| Compound | Symmetry | Case | Theory | Remark | Result | experiment |
|---|---|---|---|---|---|---|
| TaVIr2 | I-4m2, no. 119 | at the lattice parameters of TaCoIr2 | PBEsol | - | frequency of the lowest Γ-point optical mode (negative values denote imaginary frequencies) 131.7 1/cm | - |
| KAlSi | P-6m2, no. 187 | - | AK13 | doubtful | average ε∞ 9.746; polarization-averaged long-wavelength refractive index 3.122 | - |
| HfAg2Au | I4/mmm | - | PBEsol | without LO-TO splitting | highest Γ-point phonon frequency 169 1/cm | - |
| Ca4Te3O | Pm-3m, no. 221 | - | LDA | - | ΔEf -1.67 eV/atom | - |
| Hf2TaNbC4 | I4/mmm | - | PBEsol | - | frequency of the lowest Γ-point optical mode (negative values denote imaginary frequencies) 160.1 1/cm; basal-plane resistivity due to electron-phonon scattering at 300 K 19.34 uOhm cm; c-axis electron-phonon resistivity at 300 K 15.00 uOhm cm; λep 0.586; mean free path le of conduction electrons at 300 K 6.142 nm | - |
| ordered Ba0.25Sr0.75LiSb | C2/m, no. 12 | - | PET-OMat-S (machine-learned potential) | - | bulk modulus K 31 GPa | - |
| CuAgGeS2Te | Cm, no. 8 | under biaxial strain of -1.5% in the (010) plane | N12 | - | E(ε) − E(0) 3.870 meV atom⁻¹; average in-plane stress (tensile positive) -1.650 GPa | - |
| Ni2VPO7 | Cm, no. 8 | - | MACE-MPA-0 (machine-learned potential) | without LO-TO splitting | highest Γ-point phonon frequency 1021 1/cm | - |
| SiC | P3m1 | -1.5% biaxial strain in the (11-20) plane | GFN1-xTB (tight binding) | without LO-TO splitting | highest Γ-point phonon frequency 796 1/cm | unstrained SiC (3-layer polytype, F-43m): highest zone-centre phonon = 795 cm⁻¹ (Raman) |
| W2CrS4Se2 | P3m1, no. 156 | - | r2SCAN+rVV10 | - | harmonic mean of the directional hole effective masses 0.999 mₑ | - |
| Zr3S3SeTe2 | Cm, no. 8 | +3% biaxial strain in (001), no Poisson relaxation | LDA | - | electronic density of states near the Fermi level (within about 0.2 eV) 0.503 states/eV per atom | - |
| Pd5AgSe | P4/mmm, no. 123 | - | r²SCAN | - | basal-plane resistivity due to electron-phonon scattering at 300 K 13.97 uOhm cm; c-axis electron-phonon resistivity at 300 K 10.05 uOhm cm; λep 0.212; mean free path le of conduction electrons at 300 K 12.61 nm | - |
| Pb3SnSTe3 | R3m | - | HSE06 | - | average volume per atom 31.9 Å^3/atom | - |
| Cd2Mg5S7 | R3m, no. 160 | - | PBEsol | - | harmonic mean of the directional hole effective masses 0.621 mₑ; shear modulus (VRH average) 17.87 GPa; polycrystalline Young's modulus (Hill) 48.66 GPa; C11 88.97 GPa; C12 46.64 GPa | - |
| Pb2MgS3 | P-3m1, no. 164 | - | PET-OMat-S (machine-learned potential) | - | bulk modulus K 57 GPa | - |
| Zn3AsBr3 | Pm, no. 6 | - | LDA | - | effective mass of electrons 0.16 mₑ | - |
| Ir2CdAl | P4/mmm | - | r²SCAN | - | electronic density of states near the Fermi level (within about 0.2 eV) 0.292 states/eV per atom; average vF 8.026 10⁵ m/s | - |
| Cd5NiO6 | C2/m, no. 12 | - | PET-OMat-S (machine-learned potential) | - | frequency of the lowest Γ-point optical mode (negative values denote imaginary frequencies) 82.37 1/cm | - |
| K2NaAuO | P4/mmm, no. 123 | - | SevenNet-l3i5+D3(BJ) (machine-learned potential) | - | shear modulus (VRH average) 15.17 GPa; polycrystalline Young's modulus (Hill) 38.10 GPa; C11 52.50 GPa; C12 5.92 GPa; C13 14.85 GPa; C33 60.40 GPa | - |
| Fe3Zn | P4/mmm, no. 123 | - | PBEsol+DMFT | - | maximum dynamically screened moment of a d shell in the paramagnetic state 1.873 Bohr magnetons; largest unscreened (instantaneous) d-shell local moment 2.428 Bohr magnetons | - |
| TiMoInC | P-6m2, no. 187 | - | r²SCAN | - | basal-plane resistivity due to electron-phonon scattering at 300 K 34.41 uOhm cm; c-axis electron-phonon resistivity at 300 K 72.43 uOhm cm; λep 0.342; mean free path le of conduction electrons at 300 K 4.878 nm | - |
| TiRuCu4 | F-43m, no. 216 | at the lattice parameters of TiAgCu4 | r2SCAN+rVV10 | - | electronic density of states near the Fermi level (within about 0.2 eV) 1.031 states/eV per atom | - |
| D019 WCo3 | - | -3% [0001] uniaxial strain | HSE06 | - | calculated band-gap energy 0.00 eV | - |
| ordered Mg0.4Cd0.6S0.2Se0.8 | Imm2, no. 44 | - | PET-MAD-S 1.6 (machine-learned potential) | without LO-TO splitting | highest Γ-point phonon frequency 311 1/cm | - |